Calculations on ordered Hf0.5Zr0.5N (#43) with PET-MAD-S 1.6 (machine-learned potential) yield a bulk modulus B of 226 GPa. With vdW-DF-cx, we obtain for RbCdSb (P4/nmm) a bulk modulus B of 25 GPa. With MACE-MPA-0 (machine-learned potential), we obtain for Ta2Nb5P7 (C2/m) a bulk modulus B of 140 GPa. With SevenNet-0+D3(BJ) (machine-learned potential), we obtain for CdO6Sr2Te (#12) a bulk modulus B of 114 GPa. Calculations on As2FMg2Mo (#187) with PET-MAD-S 1.6 (machine-learned potential) yield a bulk modulus B of 76 GPa. Calculations on anti-NiAs-type niobium mononitride with DFT (PBEsol) yield a bulk modulus B of 332 GPa. Experiment gives NbN (hexagonal epsilon, P63/mmc) a bulk modulus of 373 GPa (ceramic, 300 K, ultrasonic measurements). Calculations on bcc lithium metal with r2SCAN+D3(BJ) yield a bulk modulus B of 14 GPa. In the lab, Li (Im-3m) shows a bulk modulus of 12.1 GPa. Calculations on InTe (P-6m2) with PET-OMat-S+D3(BJ) (machine-learned potential) yield a bulk modulus B of 25 GPa. In the lab, InTe (I4/mcm) shows a bulk modulus of 28.7 GPa (high-pressure diffraction). With DFT (PBEsol), we obtain for As2Ga3N (#119) (lattice parameters set to Al3NAs2 values) a bulk modulus B of 105 GPa. Calculations on wurtzite cadmium telluride with DFT-LDA yield a bulk modulus B of 46 GPa. When CdTe (F-43m) is measured, the bulk modulus is 42.9 GPa. Calculations on LiZnPS4 (I-4) (at 0.5 GPa) with DFT (PBE) yield a bulk modulus B of 32 GPa. Calculations on GaSb (F-43m) (on the lattice of InSb) with RPBE+D3 yield a bulk modulus B of 16 GPa. Experiment gives unstrained GaSb (cubic, F-43m) a bulk modulus of 55 GPa. Calculations on lead(II) sulfide (#225) (lattice parameters set to PbSe values) with DFT (PBE) yield a bulk modulus B of 33 GPa. Experimentally, unstrained PbS (galena, Fm-3m) has a bulk modulus of 52.88 GPa (298 K). With DFT (PBEsol), we obtain for GeHfPt (#216) (lattice parameters set to TiPtGe values) a bulk modulus B of 251 GPa. Calculations on Co2Fe3 (#139) with EAM (force field) yield a bulk modulus B of 184 GPa. Calculations on palladium with DFT (PBE) yield a bulk modulus B of 168 GPa. In experiments on it, the bulk modulus is 189 GPa (isothermal).